DFT results

At the rev-vdW-DF2 level, a neutral selenium-on-molybdenum antisite (Se$_\text{Mo}$) (next to 6 Se) in MoSeTe (#187) (24-atom cell) shows a calculated largest energy gap near the Fermi level of 0.306 eV and a calculated HOMO-LUMO gap of 0.000 eV.

At the DFT (PBEsol) level, a thin (0001)-oriented layer of germanium(IV) nitride (Ge$_3$N$_4$) (about 8 Å thick) shows an ionization energy of 5.97 eV.

At the r2SCAN meta-GGA level, the (11$\bar{2}$0) surface of lithium iron(III) oxide (LiFeO$_2$) (#166) (8.4 Å film) shows a magnetic moment per atom of 1.10 μ_B/atom.

According to r2SCAN+SOC, a substitutional tungsten dopant (W$_\text{Nb}$) in niobium metal (Nb) (#139) (under +1.5% of biaxial strain in the (001) plane, 1 in 32) has a DOS within ~0.4 eV of E$_F$ of 1.255 states/eV per atom.

According to RPBE, the (110) surface of LiPd$_2$Sn (#225) (9.0 Å film) has a work function φ of 4.11 eV.

At the r2SCAN+D4 level, the (11$\bar{2}$0) surface of wurtzite lithium chloride (11.8 Å film) (remark: doubtful: it includes the strain energy of another functional's geometry) shows a surface formation energy of 0.29 J m-2.

According to PET-OMat-S (machine-learned potential), GdYN$_2$ (#123) has a lowest zone-center optical phonon frequency (negative if imaginary) of 118.5 cm^-1.

At the rev-vdW-DF2 level, a neutral vacant niobium site (Va$_\text{Nb}$) in NbPtSSe$_3$ (#156) (24-atom cell, from the pure elements) (remark: doubtful: it includes the strain energy of another functional's geometry) shows a formation energy E$_f$ of 3.41 eV.

According to MACE-MPA-0 (machine-learned potential), Ag$_6$InSn (#123) has a volume of 19.3 A^3/atom.

According to rev-vdW-DF2, a 2D form of Sn$_2$BiSb$_3$Te$_8$ (#6) (2 layers) (remark: doubtful) has an energy of cleavage of 0.33 J m-2.

At the optB88-vdW level, Sc3AlN4 (C2/m) shows a calculated bandgap energy of 0.34 eV.

According to AM05, a germanium-for-silicon substitution (Ge$_\text{Si}$) (6-fold site) in NbReSi (#157) (1 in 9) has a DOS within ~0.4 eV of E$_F$ of 0.515 states/eV per atom.

At the DFT (PBEsol) level, a 2D form of SnPb$_3$O$_4$ shows a mean NN distance of 2.253 angstrom, a vertical distance between the top and bottom atoms of 2.456 angstrom, a unit cell dimension a of 5.538 angstrom, an avg. distance from Pb to its 4 NNs of 2.320 angstrom and an avg. distance from Sn to its 4 NNs of 2.213 angstrom.

At the HSE06+D3(BJ) level, an indium-for-germanium substitution (In$_\text{Ge}$) (site 3 of 5) in Ge$_5$SiN$_8$ (#6) (10% In) shows a calculated largest energy gap near the Fermi level of 2.294 eV, a calculated HOMO-LUMO gap of 0.685 eV, a total spin moment per cell of 1 μ_B and a maximum spin magnetic moment on a single atom of 0.512 μ_B.

According to PBE0@PBE, the (001) surface of SnF2 (P41212) (6.4 Å film) has a conduction band minimum below the vacuum level of 2.13 eV.

At the PBE+SOC level, Ga$_2$AlP$_2$As (#156) shows a hole effective mass (harmonic mean over directions) of 0.192 m_e.

According to r2SCAN meta-GGA, a germanium-for-boron substitution (Ge$_\text{B}$) in RbNa$_2$BO$_3$ (#59) (1 in 4) has a total spin moment per cell of 1 μ_B and a maximum spin magnetic moment on a single atom of 0.238 μ_B.

According to HSE06 hybrid DFT, a 2D form of AlGaN$_2$ has a calculated bandgap energy of 3.78 eV.

According to PW91, wurtzite cadmium telluride (#186) has a calculated minimum direct energy gap of 0.570 eV. Experiment gives CdTe (P63mc) a band gap of 1.47 eV (film, UV-Vis absorption).

According to DFT (PBEsol), Mg$_3$CdHgSSe$_4$ (#6) has a m$_e$* of 0.10 m_e.

At the DFT-LDA level, a neutral vacant oxygen site (Va$_\text{O}$) (next to 2 Ti) in Pb$_2$TiSnO$_6$ (#38) (30-atom cell) shows a calculated largest energy gap near the Fermi level of 1.057 eV and a calculated HOMO-LUMO gap of 0.654 eV.

According to DFT (PBE), TiWO$_4$ (#113) has a unit cell dimension a of 4.797 angstrom, a lattice parameter c of 5.787 angstrom, a crystallographic density D$_x$ of 7.373 g/cm3, a mean NN distance of 1.975 angstrom and a shortest nearest-neighbor distance of 1.970 angstrom.

According to rev-vdW-DF2, a sheet of 2H-MoTe2 (P63/mmc) (1 layer) has a m$_e$* of 0.58 m_e.

At the DFT (PBEsol) level, the (0001) surface of quartz (silicon dioxide) (#154) (7.4 Å film) shows a conduction band minimum below the vacuum level of 4.99 eV. In experiments on SiO2 (phase not stated), the electron affinity is 0.9 eV.